First-principles data

formula & symmetry & system & method & remark & result & measured \\
\hline
alpha-Hf & - & (11$\bar{2}$0) facet, 9.6 Å thick film & WC & - & E$_{vac}$ − E$_{F}$ 2.72 eV & Hf (hcp, P63/mmc): work function = 3.9 eV (photoemission) \\
SrCu$_{2}$S$_{2}$ (strontium copper sulfide) & I4/mmm & (100) facet, 11.2 Å thick film & r²SCAN0 & - & calculated smallest valence-to-conduction band gap at the same k-point 1.850 eV & - \\
InSbSeSTe & - & freestanding sheet & DFT (PBEsol) & - & ΔH$_{f}$ -0.32 eV/atom & - \\
B20 FeSi & - & (001) facet, 11.2 Å thick film & MS2 & doubtful: the average over energy may be far from the value at the Fermi level itself, and can even change the other way & electronic density of states near the Fermi level (within about 0.2 eV) 0.654 states/eV per atom & - \\
YVAl$_{6}$ intermetallic & I4mm & - & PET-OMat-S (machine-learned potential) & - & modulus of rigidity (Hill average) 59.14 GPa; isotropic Young's modulus in the Voigt–Reuss–Hill (VRH) scheme 145.0 GPa; elastic stiffness c11 147.4 GPa; elastic stiffness c12 66.81 GPa; elastic stiffness c13 50.94 GPa; elastic stiffness c33 162.3 GPa & - \\
cubic AlN & F$\bar{4}$3m & (110) facet, 9.3 Å thick film & HSE06@PBE & - & calculated band gap 3.93 eV & bulk AlN (zinc blende, F-43m): band gap = 5.34 eV (indirect) \\
chalcopyrite CdGeP2 & I-42d & - & HSE06@PBE & - & calculated smallest valence-to-conduction band gap at the same k-point 1.555 eV & band gap = 1.72 eV (chalcopyrite, 300 K, direct, undoped) \\
hexagonal La2O3 & P-3m1 & neutral La interstitial, 30-atom cell, La-rich & SevenNet-0 (machine-learned potential) & - & energy of formation 3.97 eV & - \\
InSb & - & (110) film, about 14 Å thick, with As for the outermost Sb & HSE06 hybrid DFT & - & electron affinity χ 3.86 eV & - \\
Ni2Cu5 & R-3m & - & DFT (PBE) & - & a-axis lattice constant 2.535 angstrom; unit-cell parameter c 43.67 angstrom; theoretical density 8.915 g/cm^3; average nearest-neighbor distance 2.526 angstrom; minimum nearest-neighbour distance 2.522 angstrom & - \\
TiNiGe & Pnma & - & DFT (PBEsol) & - & a-axis lattice constant 6.179 angstrom; unit-cell edge length b 3.701 angstrom; unit-cell parameter c 7.074 angstrom & a = 6.244, b = 3.747, c = 7.147 Å (powder, experimental cell quoted from ICSD 53862, on the paper's own axes) \\
SnSi3 & P3m1 & (11-20) surface, 8.1 Å film, hydrogen-capped & HSE03 & - & electron affinity χ 3.07 eV & - \\
CuPt-ordered Ga2AsSb & R3m & Se substituting for As, 1 in 7 & DFT (PBEsol) & - & a-axis lattice constant 4.205 angstrom; unit-cell parameter c 20.38 angstrom; average distance from the impurity site to the 4 nearest atoms 2.612 angstrom; volume change per atom 1.373 % & - \\
PtPdSi$_{4}$ (platinum palladium silicide) & R$\bar{3}$m & (11$\bar{2}$0) facet, 6.5 Å thick film & DFT (PBE) & - & electronic density of states near the Fermi level (within about 0.2 eV) 0.548 states/eV per atom & - \\
orthorhombic PdGe & - & - & DFT (PBEsol) & - & volume per atom 15.8 Å3/atom & volume = 15.75 Å³/atom (diffraction) \\
Si & C2/m & (001) surface, 7.9 Å film, hydrogen-capped & DFT (PBEsol) & - & slab thickness between the outermost non-H nuclei 7.812 angstrom; minimum pair distance r$_{min}$ (H atoms omitted) 2.298 angstrom & - \\